Computed values

gallium(II) sulfide, freestanding sheet by PBEsol => lowest optical phonon frequency at Γ (imaginary shown as negative) 72.44 cm^-1
ordered Na<sub>0.5</sub>Li<sub>0.5</sub>GaSe<sub>2</sub> (C222<sub>1</sub>) by PBEsol => lowest optical phonon frequency at Γ (imaginary shown as negative) 19.53 cm^-1
ordered W<sub>0.5</sub>Mo<sub>0.5</sub>S<sub>1.5</sub>Te<sub>0.5</sub> (Imm2) by MACE-MPA-0+D3(BJ) (machine-learned potential) => average volume per atom 20 A^3/atom
B1 indium nitride, lattice parameters set to ScN values by r2SCAN+SOC => Poisson's ratio (Voigt–Reuss–Hill average) 0.284, v<sub>L</sub> (polycrystal) 7.204 km s⁻¹, aggregate shear-wave velocity V<sub>S</sub> 3.957 km s⁻¹, θ<sub>D</sub> from elastic constants 582.7 K; vs measured: unstrained InN (P63mc): Debye temperature 660 K (calorimetric, fit over narrow temperature range, heat capacity Debye fit)
ordered WS<sub>0.75</sub>Se<sub>1.25</sub> (Pm), shear strain of +1.2% between the [010] and [001] directions by PBE+D3(BJ) => avg. NN distance r<sub>NN</sub> 2.460 Å, minimum distance from S to its nearest neighbors 2.404 Å, d<sub>max</sub> from S to its first coordination shell 2.417 Å
rock-salt lanthanum arsenide by PBE+D3 => average volume per atom 29 A^3/atom; vs measured: volume 29.09 Å³/atom (diffraction)
HfWN<sub>2</sub> (P3m1) by PET-OMat-S (machine-learned potential) => bulk modulus B 207 GPa
NaCuS (P4/nmm) by r²SCAN => bulk modulus B 55 GPa
La<sub>2</sub>AsF<sub>2</sub>Cl (P4mm) by PET-MAD-S 1.6 (machine-learned potential) => bulk modulus B 75 GPa
Li<sub>5</sub>AgO<sub>2</sub>S (P4/mmm) by PBEsol => lowest optical phonon frequency at Γ (imaginary shown as negative) 114.9 cm^-1, relative permittivity ε<sub>r</sub> (electronic contribution, averaged over directions) 4.170
K<sub>2</sub>NiAs<sub>2</sub> (Cmcm) by PBE => average volume per atom 27 A^3/atom; vs measured: volume 26.32 Å³/atom (diffraction)
ordered Sn<sub>2.5</sub>Ge<sub>0.5</sub>C<sub>2</sub> (P3m1) by TPSS (remark: doubtful: it includes the strain energy of another functional's geometry) => formation enthalpy 0.7 eV atom⁻¹
Ir<sub>3</sub>Co<sub>3</sub>Al<sub>2</sub> (P-6m2) by revPBE => total magnetic moment per atom 0.5 μB per atom
SrCaPBr (P4/mmm) by PET-MAD-S 1.6 (machine-learned potential) => arithmetic mean of the Voigt and Reuss shear moduli 33.73 GPa, Young's modulus (Voigt–Reuss–Hill average) 79.83 GPa
CdZn3O4, sheet by PBEsol => avg. NN distance r<sub>NN</sub> 1.981 Å, thickness d from the bottommost to the topmost atom 1.245 Å, unit-cell parameter a 4.084 Å, lattice parameter b 7.566 Å, mean Zn-site bond distance (CN = 4) 2.027 Å
CsLi<sub>6</sub>BiO<sub>6</sub> (R-3m) by revPBE+D3(BJ) => average electron effective mass 0.45 m_0